Hf2SnSSe5 (P3m1) (uniaxially strained by +0.8% along [11-20]) was studied in RS-DDH, where its calculated band gap equals 1.1 eV. Y6BiO12 (R-3) (-1.6% uniaxial strain along [0001]) was studied in DFT-HSE06, where its calculated band gap equals 0.0 eV. Within DFT (LDA), antiperovskite Co3CuN is found to have a volume of 10 Å³ per atom. Li6PO5I (F-43m) was studied in DFT-HSE06, where its volume equals 11 Å³ per atom. Lu10CuAu (I4/mmm) (-1.2% uniaxial strain along [001]) was studied in DFT-HSE06, where its calculated band gap equals 0.0 eV. AuCuAl2Se4 (I-4) (+2.25% [100]/[001] shear strain) was studied in DFT-PBEsol, where its lowest optical phonon at the zone centre (negative if imaginary) equals 19.70 cm⁻¹. Within r2SCAN+SOC, HfNb3Mo2N6 (P3m1) is found to have a density of states within about 0.4 eV of the Fermi level of 0.405 states/eV per atom. Cu2CdSiSe4 (Pmn21) (uniaxially strained by +1% along [100]) was studied in DFT-HSE06, where its calculated smallest direct gap equals 1.569 eV, its energy relative to the unstrained cell equals 0.496 meV/atom and its uniaxial stress, positive in tension equals 0.693 GPa. Within PET-OMat-S (machine-learned potential), La2Rh2Ag (P2/m) is found to have a highest zone-centre vibration of the computed cell of 155.2 cm⁻¹. KTaAs2 (I-42d) (-0.8% (001) biaxial strain) was studied in DFT-HSE06 (remark: without LO-TO splitting), where its highest zone-center phonon equals 305 cm⁻¹. Within DFT-HSE06, YCu4Zn2 (I4/mmm) is found to have a volume of 15 Å³ per atom. MoO3 (P63) (-2.4% (10-10) biaxial strain) was studied in DFT-r2SCAN, where its static dielectric constant equals 18. Measurements on unstrained MoO3 (Pnma) find a static permittivity of 17 (at 1 kHz). Within DFT (LDA), β-Si3N4 (remark: doubtful: it includes the strain energy of another functional's geometry) is found to have a formation energy of -1.5 eV per atom. In the lab, Si3N4 (P63/m) shows a formation enthalpy of -828 kJ/mol, or -1.226 eV/atom (powder, 298.15 K, fluorine combustion calorimetry). CaVZnF6 (P312) (+2.4% (0001) biaxial strain) was studied in CAM-B3LYP, where its lowest optical phonon at the zone centre (negative if imaginary) equals 122.3 cm⁻¹. Within DFT-r2SCAN, HfRuIrGa (F-43m) is found to have a Poisson's ratio (Hill average) of 0.286, a longitudinal speed of sound in a polycrystal of 5.144 km/s, a transverse speed of sound in a polycrystal of 2.815 km/s and an elastic Debye temperature of 376.9 K. ordered CdS0.5Se0.25Te0.25 (P3m1) was studied in Stillinger-Weber (force field) (remark: without LO-TO splitting), where its highest zone-center phonon equals 361 cm⁻¹.